| compound | symmetry | case | method | remark | result | lab value |
|---|---|---|---|---|---|---|
| magnesium arsenide | C2/m | - | DD-RSH-CAM | - | calculated band gap 1.65 eV | Mg3As2 (cubic, Ia-3): band gap = 2.6 eV |
| ordered Cd0.25Mg0.5Zn0.25S | P3m1 | - | r²SCAN | without LO-TO splitting | highest zone-center phonon 389 cm⁻¹ | - |
| Mg2AgGaTe3Se | Cm | - | LMBJ | - | hole mass (harmonic mean over directions) 0.630 m_e | - |
| Mo2Ru3Ni3 | P-6m2 | - | HSE12s | - | calculated band gap 0.00 eV | - |
| La2SiBr2 | R-3m | - | r²SCAN+D3(BJ) | - | volume 33.5 Å³ per atom | - |
| Mo4CrMn3 | P4/mmm | - | PBEsol | - | volume 13.0 Å³ per atom | - |
| ordered Ba0.5Sr0.5AgAuSnSe4 | P2 | +2% biaxial strain in the (001) plane, other dimensions held | HSE06 | - | calculated band gap 1.27 eV | - |
| Mn3Ge | P6_3/mmc | +2.4% uniaxial strain along [1-100] | EV93 | - | magnetic moment 1.23 μB per atom | unstrained Mn3Ge (D0_22, I4/mmm): saturation moment per atom = 0.23 μB (298 K, composition Mn3.4Ge) |
| ordered GaSe0.75S0.25 | P1 | Cm order with 39% unlike pairs | r²SCAN+D3(BJ)-ATM | - | volume 24.0 Å³ per atom | - |
| NiAs-type titanium monosulfide | - | at 3 GPa | PBEsol | - | volume 14.0 Å³ per atom | TiS (P63/mmc) at ambient pressure: volume = 15.18 Å³/atom (diffraction) |
| molybdenum sesquisulfide | P2_1/m | +0.5% uniaxial strain along [010] | r²SCAN | - | lattice constant a 6.136 Å; lattice constant b 3.222 Å; lattice constant c 8.683 Å; density 5.716 g/cm³; mean distance to the nearest neighbour 2.383 Å; shortest distance from S to its first shell of neighbours 2.321 Å | unstrained Mo2S3 (P21/m): density = 5.91 g/cm³ (288 K) |
| Ni3Ag | Pm-3m | - | OFR2 | - | formation energy 0.24 eV per atom | - |
| InGa6As5Bi2 | Imm2 | - | r²SCAN | - | longest distance from As to its first shell of neighbours 2.626 Å | - |
| KNa2YCl6 | R3 | - | MACE-MPA-0 (machine-learned potential) | - | shear modulus (Hill average) 6.98 GPa; Young's modulus (Hill average) 18.36 GPa; elastic constant C11 26.60 GPa; elastic constant C12 13.00 GPa; elastic constant C13 11.39 GPa; elastic constant C33 24.16 GPa | - |
| Ba2ScBiTi2O9 | Cmmm | - | HSE06 | - | lattice constant a 5.697 Å; lattice constant b 16.83 Å; lattice constant c 3.998 Å; density 6.657 g/cm³; mean distance to the nearest neighbour 2.121 Å | - |
| SOBr2 | P21/m | - | v2-sregTM | doubtful | hole mass (harmonic mean over directions) 4.078 m_e | - |